Computed values

Compound; Space group; System; Theory; Remark; Result; observed
rhombohedral PbZn4Te5; R-3m; at 3 gigapascals; r²SCAN; -; "lattice constant a 4.073 Å; lattice constant c 50.65 Å; density 7.575 g/cm³; mean distance to the nearest neighbour 2.857 Å; shortest distance from Pb to its first shell of neighbours 3.135 Å; longest distance from Pb to its first shell of neighbours 3.135 Å"; -
monoclinic CdHg3Mg4S2Se6; Cm; uniaxially strained by +2% along [010], zero transverse strain; GGA-PBEsol; doubtful: the gap is so narrow that the bands may be inverted; hole mass (harmonic mean over directions) 0.132 m_e; -
orthorhombic Ga4PAs3; Amm2; -; GGA-PBEsol; -; "shear modulus (Hill average) 45.52 GPa; Young's modulus (Hill average) 113.1 GPa; Poisson's ratio (Hill average) 0.243; Vickers hardness (empirical estimate) 6.873 GPa; longitudinal speed of sound in a polycrystal 5.153 km/s"; -
Cd2SeTe; -; atomically thin sheet; GGA-PBEsol; -; "mean distance to the nearest neighbour 2.786 Å; height between the outermost atoms 3.464 Å; lattice constant a 3.960 Å; mean distance from the Cd site to its first shell of neighbours 2.809 Å"; -
monoclinic Ca2V3O8; C2/m; -; r²SCAN; -; magnetic moment 0.23 μB/atom; -
Sn3Cd3Se5Te; P4mm; on the lattice of Sn3Ge3Se5Te; BLYP; -; density of states within about 0.4 eV of the Fermi level 0.181 states/eV per atom; -
monoclinic MoWCoAl6; P2; -; GGA-PBEsol; -; formation energy -0.17 eV/atom; -
gamma-MgH2; Pbcn; ε_[010] = +0.8%, uniaxial; r2SCAN+D4; -; volume 9.7 Å³/atom; unstrained MgH2 (P42/mnm): volume 10.27 Å³/atom (diffraction)
Heusler FeCo2Ge; -; -3% (110) biaxial strain, out-of-plane dimension fixed; PBEsol+DMFT; -; "largest lasting moment of a d shell in the paramagnet 2.485 μB; largest instantaneous moment of a d shell 2.694 μB"; -
Ag2CaCl4; C2/m; -; GGA-PBEsol; -; electron effective mass 0.41 m_e; -
tetragonal ZnZr4In5; P4/mmm; -; MACE-MPA-0 (machine-learned potential); doubtful: it relaxed to a cell whose proportions differ from the given one's by over 8%; volume 21.7 Å³/atom; -
orthorhombic GaAl5SbAs5; Pmm2; -; rMS-RPBEl; doubtful; hole mass (harmonic mean over directions) 0.264 m_e; -
rhombohedral Sn7S6Se; R-3; +0.75% equibiaxial strain in (11-20); GGA-PBEsol; -; calculated band gap 0.00 eV; -
tetragonal CdZnO2; I-42d; -; WC; doubtful: it includes the strain energy of another functional's geometry; formation energy -1.37 eV/atom; -
Nb4Cu3; P6/mmm; -; r²SCAN; -; bulk modulus 181 GPa; -
monoclinic KTlO; C2/m; -; GGA-PBEsol; without LO-TO splitting; highest zone-center phonon 355 cm-1; -
trigonal Mg2CdZnS4; P3m1; +2.4% equibiaxial strain in (0001); GGA-PBEsol; -; electron effective mass 0.20 m_e; -
orthorhombic Ru3Rh4Co; Amm2; -; SevenNet-l3i5 (machine-learned potential); -; volume 13.7 Å³/atom; -
NpI3; P63/m; -; SevenNet-0+D3(BJ) (machine-learned potential); -; volume 35.7 Å³/atom; -
hexagonal ZrFe2Sb; P6_3/mmc; -; HSE; not the ground state; "density of states within about 0.2 eV of the Fermi level 0.384 states/eV per atom; spin polarisation near the Fermi level -53.24 %; largest spin moment on one atom 2.996 μB"; -
orthorhombic MgCd3O4; Pmmm; -; HSE; -; calculated smallest direct gap 1.389 eV; -
cubic RuSi; Fm-3m; -; TM; -; formation energy -0.01 eV/atom; RuSi (phase not stated): formation enthalpy -84.5 kJ/mol, or -0.438 eV/atom (298 K)
monoclinic Ge2TeS3; C2; -; AM05; -; median energy of the optical transitions 4.583 eV; -
rhombohedral HgZnSSe; R3m; -3% equibiaxial strain in (0001); LDA; -; volume 22.3 Å³/atom; -
triclinic SnTeS4; P-1; P-1 ordered phase, 58% dissimilar pairs; HSE06+D3; -; volume 24.5 Å³/atom; -
rhombohedral Rb2KHg3Bi2; R-3m; -; LDA; -; density of states within about 0.2 eV of the Fermi level 0.773 states/eV per atom; -
cubic BaSrZrTiO6; F-43m; ε_[001] = +4.5%, uniaxial; r²SCAN; -; electron effective mass 0.68 m_e; -
tetragonal MnFe2Al; I4/mmm; -; GGA-PBEsol; doubtful: the gap is so narrow that the bands may be crossed or inverted; calculated band gap 0.03 eV; -
tetragonal TaTi5Pt2; P-4m2; using the TaTi5Fe2 cell parameters; r²SCAN; -; "density of states within about 0.2 eV of the Fermi level 0.855 states/eV per atom; shear modulus (Hill average) 93.99 GPa; Young's modulus (Hill average) 249.8 GPa; elastic constant C11 419.5 GPa; elastic constant C12 187.2 GPa; elastic constant C13 150.8 GPa"; -
rock salt SnTe; Fm-3m; uniaxially strained by +1.5% along [111], zero transverse strain; LDA; -; calculated band gap 0.00 eV; unstrained SnTe (NaCl type, Fm-3m): band gap 0.3 eV
trigonal IrGe4; P3_121; -4.5% equibiaxial strain in (0001); LDA; -; calculated band gap 0.00 eV; -
rhombohedral CaNi4In2Sn; R-3m; -; BLYP; doubtful: it includes the strain energy of another functional's geometry; formation energy -0.05 eV/atom; -